First-principles data

Nb2Cr3Mo (space group R-3m), biaxial ε∥ = +1%, (0001) plane; r²SCAN+SOC; mean atomic volume 15 Å3/atom
Cu2Ta3 (space group P-3m1); DFT-r2SCAN; mean atomic volume 17 Å3/atom
CdHg2Zn2Te5 (space group R3m); r²SCAN+D3(BJ); mean atomic volume 32 Å3/atom
Sn2GeSTe2 (space group Cm); DFT-PBEsol; mean atomic volume 27 Å3/atom
Li3LaBi2 (space group P-3m1); DFT (LDA); mean atomic volume 23 Å3/atom [expt.: volume = 24.06 Å³/atom (200 K, diffraction)]
ordered Si0.5Sn0.25Ge0.25 (space group Fmm2); GFN1-xTB (tight binding); mean atomic volume 26 Å3/atom
Nb3Au (space group Pm-3n), biaxial ε∥ = +1.5%, (111) plane; DFT-HSE06; mean atomic volume 18 Å3/atom [expt.: unstrained Nb3Au (Pm-3n): volume = 17.66 Å³/atom (diffraction)]
CuGaSe2 (space group R-3m); DFT-PBEsol; mean atomic volume 22 Å3/atom [expt.: CuGaSe2 (I-42d): volume = 21.76 Å³/atom (293 K, diffraction)]
CdHg2Zn2Se5 (space group R3m), +3.6% biaxial strain in the (0001) plane; r²SCAN+D4; mean atomic volume 27 Å3/atom
Sr2PtAl (space group R3m), under uniaxial strain of +2% in the [11-20] direction; MACE-MPA-0 (machine-learned potential); mean atomic volume 34 Å3/atom
RbMg3ZnPAs2 (space group Pmm2); DFT-PBEsol; mean atomic volume 24 Å3/atom
Rb2LiIrI6 (space group P-3m1), P = 2 GPa; DFT-PBEsol; mean atomic volume 33 Å3/atom
A15 Cr3Ir; DFT-HSE06; mean atomic volume 12 Å3/atom [expt.: volume = 12.71 Å³/atom (diffraction)]
Ca3Pb6BiSb2 (space group C2/m); DFT-PBEsol; mean atomic volume 29 Å3/atom
Fe7Al2 (space group P-3m1); DFT-HSE06 (remark: doubtful); mean atomic volume 13 Å3/atom
CaSb2S3O (space group Cm); DFT-r2SCAN; mean atomic volume 25 Å3/atom
HfSnO4 (space group Pmn21); r²SCAN-L; mean atomic volume 10 Å3/atom
TiMo3Se2Te6 (space group P3m1); r²SCAN+rVV10; mean atomic volume 25 Å3/atom
ZrGe4SiN8 (space group R3m); DFT-r2SCAN; mean atomic volume 10 Å3/atom
Sc2C (space group Pnnm); MACE-MPA-0 (machine-learned potential) (remark: doubtful); mean atomic volume 17 Å3/atom
BaSrSi (space group F-43m); PET-MAD-S 1.6+D3(BJ) (machine-learned potential); mean atomic volume 39 Å3/atom
Cu2Ga2SSe3 (space group C2); HSEsol; mean atomic volume 21 Å3/atom
Rb4AuI3 (space group Cmmm), at 2 GPa; r²SCAN+D4; mean atomic volume 42 Å3/atom
KInSe2 (space group I-4m2); DFT-r2SCAN; mean atomic volume 30 Å3/atom [expt.: KInSe2 (C2/c): volume = 31.17 Å³/atom (diffraction)]
CaBi2S4 (space group R-3m); BEEF-vdW; mean atomic volume 27 Å3/atom
Mg4ZnCdSe6 (space group P1); MACE-MPA-0+D3(BJ) (machine-learned potential); mean atomic volume 26 Å3/atom
LaNi2Ge2 (space group I4/mmm); DFT (LDA); mean atomic volume 16 Å3/atom
V3Ru (space group Immm); DFT-HSE06; mean atomic volume 13 Å3/atom
AuPS2 (space group Pm), biaxial ε∥ = +1%, (100) plane; PET-MAD-S 1.6+D3(BJ) (machine-learned potential); mean atomic volume 22 Å3/atom
Nb2Si (space group P63/mmc); PET-OMat-S (machine-learned potential); mean atomic volume 16 Å3/atom
Zr3ScIn2Al2 (space group I4mm); DFT-PBEsol; mean atomic volume 20 Å3/atom
zinc-blende SiGe (space group F-43m); PET-OMAD-S (machine-learned potential); mean atomic volume 21 Å3/atom